DFT results

Stillinger-Weber (force field) run on wurtzite CdS in P63mc, +0.5% uniaxial strain along [1-100] finished: atomic volume = 24.9 Å³ per atom [observed: unstrained CdS (P63mc): volume = 25.12 Å³/atom (diffraction)]
GW (G₀W₀@r²SCAN) run on K2MgCdBi2 in P-4m2 finished: theoretical minimum vertical band gap = 0.551 eV
r2SCAN run on Nb4AuZnC2 in P-6m2 finished: atomic volume = 14.8 Å³ per atom
HSE06 run on GeSi7 in P3m1, -0.5% biaxial strain in the (10-10) plane finished: theoretical minimum vertical band gap = 1.530 eV
r2SCAN run on calcite (calcium carbonate), biaxial ε_∥ = +1.5%, (101̄0) plane finished: ε_⊥ (normal to the (101̄0) plane) = -1.406 %
r2SCAN run on Ga₅P₂As₃ in I4̄m2 finished: formation energy = -0.47 eV/atom
LDA run on Mn₄S₃Se in Cm, at the lattice parameters of Cd₄S₃Se finished: magnetization M = 2.50 Bohr magnetons per atom
HISS run on TiVGaAl in Pmmm finished: density of states within about 0.2 eV of the Fermi energy = 0.315 states/eV per atom, ⟨v_F⟩ = 5.690 10⁵ m/s, polycrystalline shear modulus in the Voigt-Reuss-Hill approximation = 81.52 GPa, Young's modulus (Voigt–Reuss–Hill average) = 204.4 GPa, Poisson's ratio (Voigt–Reuss–Hill average) = 0.254, polycrystalline longitudinal sound velocity = 6.690 km s⁻¹
HSE06 run on Sc2Se in I4/mmm finished: atomic volume = 19.3 Å³ per atom
r2SCAN run on BaCaBeSb₂ in Cmc2₁, at p = 1 GPa finished: wavenumber of the lowest-lying optical phonon at the Brillouin zone centre (negative if imaginary) = 55.11 cm^-1
PET-OMAD-S (machine-learned potential) run on Zr4N3 in Cmmm finished: atomic volume = 13.5 Å³ per atom
LDA run on tantalum monophosphide in Pnma finished: density of states within about 0.2 eV of the Fermi energy = 0.320 states/eV per atom
MS0 run on Ag₃HF₂ in P3̄m1 finished: formation energy = -0.55 eV/atom
optPBE-vdW run on W₂SnSe₃S₂Te in Cm finished: atomic volume = 24.4 Å³ per atom
r2SCAN run on MgPb₂SnS₄ in P2/m, uniaxial strain ε = +1.2% along [100] finished: atomic volume = 24.0 Å³ per atom
MACE-MPA-0 (machine-learned potential) run on Ag10PtAu in Fmmm, +3% biaxial strain in the (100) plane finished: E(ε) − E(0) = 14.66 meV per atom, ⟨σ_∥⟩ (tension positive) = 4.248 GPa